Calculated properties

Calculations on Sn3GeO8 (I-42m) (-2.4% biaxial strain in the (001) plane) with rigid-ion Morse (force field) yield a volume of 11 Å³ per atom.

With rev-vdW-DF2, we obtain for Mo6SbS8 (R-3) a density of states within about 0.4 eV of the Fermi level of 0.398 states/eV per atom.

Calculations on MgCu2-type ZrV2 (+1.2% isotropic strain within the (001) plane) with r²SCAN yield a density of states within about 0.2 eV of the Fermi level of 2.075 states/eV per atom, an energy relative to the unstrained cell of 0.576 meV/atom and a mean in-plane stress, positive in tension of 0.323 GPa.

Calculations on WSeTe (P-6m2) with r²SCAN yield a calculated smallest direct gap of 0.757 eV.

With r²SCAN, we obtain for BaSrZr2O6 (Amm2) ((001) plane strained biaxially by +4.5%, remaining dimensions unchanged) a calculated smallest direct gap of 3.789 eV.

Calculations on InGa3Se3S (P3m1) (+1.6% biaxial strain in the (0001) plane, other dimensions held) with PBE+D3(BJ) yield a calculated smallest direct gap of 0.499 eV.

Calculations on Ga2AlP3 (Imm2) ([001], [100] shear strain component = +2.25%) with GGA-PBE yield a static dielectric constant of 12.

When TlInS2 (P63/mmc) is measured, the volume is 23.43 Å³/atom (diffraction). With GGA-PBEsol, we obtain for thallium indium sulfide-III a volume of 23 Å³ per atom.